Computed values

Pb$_{3}$In$_{2}$Te$_{3}$I$_{2}$ (Cmcm); r2SCAN; density 5.63 g/cm³; energy above competing phases 142 meV/atom; cohesive energy 2.64 eV/atom
lutetium rhodium oxide (LuRhO$_{3}$) (R-3); r2SCAN; net moment 0.0 μB per atom
beta-zirconium(IV) molybdate; HSE06; calculated band gap 4.4 eV
Mn$_{2}$GeO$_{6}$ (P4$_{2}$/mnm); r2SCAN; shear modulus 134 GPa; Young's modulus 343 GPa
MgHfZr4N6 (Cmmm), (100) surface; r2SCAN; surface energy 1.6 J/m²
cesium lithium aluminum arsenide (Cs$_{2}$LiAlAs$_{2}$) (Ibam); r2SCAN; bulk modulus 19 GPa
Sr$_{4}$Cd$_{2}$As$_{2}$Se$_{3}$ (P-3m1); G₀W₀@r2SCAN (with r2SCAN's spin-orbit coupling added); calculated least direct gap by G0W0 with spin-orbit coupling 1.49 eV; calculated excess of the least direct gap over the band gap by G0W0 with spin-orbit coupling 0.00 eV
magnesium dinitrate (Pa-3); PBEsol; mean surface energy of the equilibrium shape 0.23 J/m²; share of the equilibrium shape on its main form of face 96 %; flatness of the equilibrium shape 1; elongation of the equilibrium shape 1; sphericity of the equilibrium shape 0.86; formation energy of a 5 nm particle -0.990 eV per atom
RhSiTe (Pbca), (001) surface; RPBE; adsorption energy of H by RPBE 0.35 eV
9R-carborundum (R3m); HSE06; volume 10 Å³ per atom [experiment: SiC (P3m1): volume 10.33 Å³/atom (diffraction)]
As2Te (P-3m1); r2SCAN+rVV10; calculated band gap 0.0 eV
Pm$_{2}$Y$_{2}$O$_{5}$Se (P-3m1); r2SCAN; energy of formation -3.5 eV per atom
CsRb$_{5}$BaBi$_{4}$Zr$_{4}$O$_{18}$ (P2/m); r2SCAN; energy of formation -2.4 eV per atom
Co8Pt16BP3 (P4/mmm); r2SCAN; energy of formation -0.2 eV per atom
Ag-Au-Zn compound Ag$_{3}$Au$_{6}$Zn (P2$_{1}$/m), (20-1)-oriented surface; r2SCAN; work function 4.6 eV
Ti-V-Zn-Ga compound Ti$_{9}$V$_{9}$Zn$_{17}$Ga$_{37}$ (Immm); r2SCAN; volume 15 Å³ per atom
Sc$_{3}$BO$_{6}$ (Pnma); HSE06; calculated band gap 6.1 eV
cesium magnesium sulfide (Cs$_{2}$MgS$_{3}$) (P-1), non-spin-polarized; r2SCAN+rVV10; density 3.34 g/cm³; cohesive energy 3.40 eV/atom
iron antimonide (Fe$_{5}$Sb$_{4}$) (I4/m); r2SCAN; volume 19 Å³ per atom
Sc7ThN8 (Fm-3m); r2SCAN; shear modulus 140 GPa; Young's modulus 340 GPa
molybdenum rhenium germanide (Mo$_{11}$Re$_{2}$Ge$_{2}$) (I4/mmm); r2SCAN; bulk modulus 262 GPa
parakeldyshite (Na$_{2}$ZrSi$_{2}$O$_{7}$) (P-1); r2SCAN; net moment 0.0 μB per atom
Ti4C3N (Pm-3m); PBEsol; bulk modulus 279 GPa
Sr$_{4}$AgInTe$_{2}$O$_{12}$ (P-1); HSE06; calculated band gap with spin-orbit coupling 1.97 eV
strontium lutetium scandium oxide (Sr$_{3}$LuScO$_{6}$) (Cmcm); r2SCAN; net moment 0.0 μB per atom
In$_{2}$Nb$_{6}$P$_{3}$S$_{6}$ (P-62m); r2SCAN, for its lowest face; surface energy 0.06 J/m²; work function 4.29 eV
Ag2ZrO3 (C2/m), (100) surface; r2SCAN; ionization potential 5.6 eV
La-Co-Ga compound La$_{2}$Co$_{5}$Ga$_{2}$ (R-3m); r2SCAN; net moment 0.3 μB per atom
TeO3 (P21/m); r2SCAN+rVV10; energy of formation -1.0 eV per atom [experiment: TeO3 (R-3c): formation enthalpy -352 kJ/mol]
Cu2ZnSiO4 (Pc); r2SCANh; energy of formation -1.7 eV per atom
lanthanum ruthenium tin nitride (LaRu$_{2}$SnN) (Cmcm); r2SCAN; volume 18 Å³ per atom
osmium boride (Os$_{2}$B$_{3}$) (Imm2); r2SCAN; net moment 0.0 μB per atom